First-principles data

Calculations on the point defect As_Ag in α′-Ag3In (Pm-3m) (1/24 substitution) with r²SCAN (remark: doubtful) yield a substitution energy of 0.54 eV.
Calculations on Ca2Pt2GaSn3 (Cm) with PBEsol yield an elastic Debye temperature of 240.2 K.
Calculations on Ca2MnO4 (Cmce) with PBEsol (remark: not the ground state) yield a largest spin moment on one atom of 2.615 μB. Measurements on Ca2MnO4 (I41/acd) find an ordered moment of 2.6 μB (for Mn, 1.5 K, neutron powder diffraction).
With optB86b-vdW, we obtain for the point defect Mg_In (q = 0) (site 1 of 2) in HfIn2MgO6 (R3) (40-atom cell, μi = μi(pure element)) (remark: doubtful: it includes the strain energy of another functional's geometry) a defect formation energy of -0.53 eV.
Calculations on As2SSe2 (R-3m) with rev-vdW-DF2 yield a volume of 22.2 Å³ per atom.
Calculations on the point defect v_Li (q = 0) in FeLiO6Pb2 (R3) (40-atom simulation cell) with r²SCAN yield a density of states within about 0.4 eV of the Fermi level of 0.213 states/eV per atom, a spin polarisation near the Fermi level of -58.25 %, a net spin moment of the cell of 5.847 μB and a largest spin moment on one atom of 1.569 μB.
With MS-B86bl, we obtain for the point defect Sn_Si (site 1 of 2) in Al6La2PtSi4 (R-3m) (1/16 substitution) a density of states within about 0.4 eV of the Fermi level of 0.276 states/eV per atom.
With r²SCAN, we obtain for the (100) facet of Ca2In3Pd2 (C2/m) (d_slab = 9.5 Å) a calculated band gap of 0.00 eV.
Calculations on the (010) surface of Ga3Al2N2Sb3 (Cm) (5.7 Å film) with vdW-DF3-opt2 yield an ionization potential of 5.12 eV.
With r²SCAN, we obtain for the point defect v_Ba (q = 0) in Ba2Co4La2O11 (Pmmm) (38-atom cell, μi = μi(pure element)) (remark: doubtful) a defect formation energy of 6.97 eV.
Calculations on the (100) facet of Ba2PSb2Sc2 (I4/mmm) (d_slab = 12.3 Å) with HSEsol yield a calculated band gap of 0.00 eV.
With PET-OMat-S (machine-learned potential), we obtain for the point defect Co_Pd (next to 8 Mg, 1 Ni and 5 Pd) in Mg5NiPd4 (P4/mmm) (1/16 substitution) (remark: doubtful: it relaxed to a cell whose proportions differ from the given one's by over 8%) a substitution energy of 1.96 eV.
Calculations on the point defect Zr_Hf in GeHfMo (P31m) (1/9 substitution) with r²SCAN yield a density of states within about 0.4 eV of the Fermi level of 0.834 states/eV per atom.
With AM05, we obtain for the point defect S_Se (q = 0) in a sheet of Hf3S3Se2Te (36-atom simulation cell) (remark: doubtful) an electron affinity of 4.94 eV.
Calculations on a neutral Au-on-Zn antisite (site 4 of 7) in Au3Zn13 (Amm2) (32-atom cell) with r²SCAN (remark: doubtful) yield a density of states within about 0.4 eV of the Fermi level of 0.248 states/eV per atom.
Calculations on the (110) facet of NbRh3Ti2 (P4/mmm) (d_slab = 8.2 Å) with HSEsol+SOC (remark: doubtful: it includes the strain energy of another functional's geometry) yield a surface energy of 2.32 J/m².